Calculated properties

Compound; Space group; Case; Method; Result; experiment
PdSn4; Ccce; +1% uniaxial strain along [100]; MS1; volume per atom 23.8 Å^3/atom; unstrained PdSn4 (Ccce): volume 23.55 Å³/atom (diffraction)
In5Al2N3As4; R3m; -; PBEsol; E_f -0.03 eV atom⁻¹; -
trigonal ZrTi2Pt3Si3; P3m1; under biaxial strain of -2% in the (0001) plane; HLE16; hole effective mass (harmonic mean over directions) 0.730 mₑ; -
rhombohedral GdNaS2; R-3m; -; LDA; highest spin moment of any atom 6.908 Bohr magnetons; -
NbTa2Ge2Si4; Fmm2; -; r2SCAN; "D_calc 8.709 g/cc; ⟨dNN⟩ 2.688 Å; unit cell dimension a 4.685 Å; unit-cell edge length b 8.256 Å; lattice parameter c 14.05 Å; average nearest-neighbor distance at the 10-coordinate Ta site 2.725 Å"; -
Sr4Te3S; Pm-3m; +2% uniaxial strain along [001]; PBE0; theoretical band gap 3.49 eV; -
rhombohedral SnCN2; R-3m; -; WC; volume per atom 16.2 Å^3/atom; -
trigonal Pd2AgCu2In; P3m1; -; PBEsol; volume per atom 14.9 Å^3/atom; -